DFT results

## CdZnTe2 [P1]
r2SCAN results
lattice constant a: 4.452 Å
lattice constant b: 8.633 Å
lattice constant c: 13.90 Å

## MgAg2SnS4 [P-42m], Se substituting for S, 1 in 16
HSE06 results
lattice constant a: 5.678 Å
lattice constant c: 6.021 Å
mean distance from the doped site to its 4 nearest neighbours: 2.612 Å
change in volume per atom: 0.831 %

## rhombohedral MnSe [R-3m], As on the Se site (site 1 of 2), 1/12 substitution
PBEsol results
remark: not the ground state
lattice constant a: 3.710 Å
lattice constant c: 26.17 Å
mean distance from the doped site to its 6 nearest neighbours: 2.552 Å
change in volume per atom: -1.401 %

## NiSi2P3 [Imm2]
r2SCAN results
lattice constant a: 3.509 Å
lattice constant b: 11.07 Å
lattice constant c: 5.279 Å
density: 3.366 g/cm³
mean distance to the nearest neighbour: 2.206 Å
shortest distance between two atoms: 2.169 Å
expt.: a = 3.505, b = 11.071, c = 5.307 Å (X-ray diffraction, on the paper's own axes)

## orthorhombic Hg2CdS3 [Cmc21]
r2SCAN results
lattice constant a: 12.56 Å
lattice constant b: 7.254 Å
lattice constant c: 6.833 Å
density: 6.506 g/cm³
mean distance to the nearest neighbour: 2.554 Å
mean distance from Cd to its 4 nearest neighbours: 2.549 Å

## tetragonal Sn3CuPd4Sr2 [P-4m2]
r2SCAN results
lattice constant a: 4.539 Å
lattice constant c: 10.77 Å

## Ba3Pt7Sn2 [C2/m]
r2SCAN results
lattice constant a: 10.15 Å
lattice constant b: 5.858 Å
lattice constant c: 9.440 Å

## rhombohedral IrTe6I3 [R-3c], Cl on the I site, 1/12 substitution
HSE06+D3 results
lattice constant a: 15.50 Å
lattice constant c: 9.894 Å
mean distance from the doped site to its 2 nearest neighbours: 2.772 Å
change in volume per atom: -1.270 %